Computed values

Task: estimate the HSE06 result for tetragonal ordered K1.5Na0.5Te (space group P-4m2, No. 115).
Answer: calculated min. direct gap 2.859 eV

Q: What does LDA give for Cu5AgSi (space group P4/mmm) (on the lattice of Pd5AgSi)?
A: The density of states within about 0.2 eV of the Fermi energy is 0.396 states/eV per atom.

Task: estimate the r2SCAN result for orthorhombic ordered Ta2W0.5Mo0.5 (space group Amm2, No. 38).
Answer: density of states within about 0.4 eV of the Fermi energy 0.852 states/eV per atom, maximum zone-centre phonon frequency ω_max of the modelled cell 215.1 cm-1 and alloy formation enthalpy from the Cmmm parent compounds W5Mo and Ta5Mo -66.39 meV per atom

Task: estimate the LDA result for Au2AgZn (space group P4mm).
Answer: density of states within about 0.2 eV of the Fermi energy 0.248 states/eV per atom and avg. Fermi velocity v_F 12.03 10⁵ m/s

Task: estimate the r²SCAN+SOC result for monoclinic Ag2HgGaF6 (space group C2/m, No. 12).
Answer: calculated bandgap 0.00 eV

Q: What does HISS give for tetragonal Hf2NbSi (space group P4/mmm, No. 123)?
A: The density of states within about 0.2 eV of the Fermi energy is 0.504 states/eV per atom and the avg. Fermi velocity v_F is 4.479 10⁵ m/s.

Task: estimate the HSE06 result for TaAl4 (space group I4/m).
Answer: density of states within about 0.2 eV of the Fermi energy 0.436 states/eV per atom

Q: What does HSE06 give for trigonal Li3CuAg2At6 (space group P31m, No. 157)?
A: The V/N is 36.4 Å³/atom.

Task: estimate the MACE-MPA-0 (machine-learned potential) result for In3Ga2As4Sb (space group R3m) (+1% biaxial strain in the (0001) plane).
Answer: V/N 29.1 Å³/atom

Q: What does r²SCAN+D3(BJ) give for orthorhombic bismuth orthoarsenate (space group Pbcn, No. 60)?
A: The V/N is 13.0 Å³/atom.
Experimentally, BiAsO4 (P21/c) has a volume of 13.35 Å³/atom (diffraction).

Q: What does LDA give for cubic NbNi5 (space group F-43m, No. 216) (at 2 GPa)?
A: The density of states within about 0.2 eV of the Fermi energy is 0.734 states/eV per atom.

Task: estimate the SevenNet-l3i5 (machine-learned potential) result for YNi3Cu2 (space group P6/mmm).
Answer: V/N 14.1 Å³/atom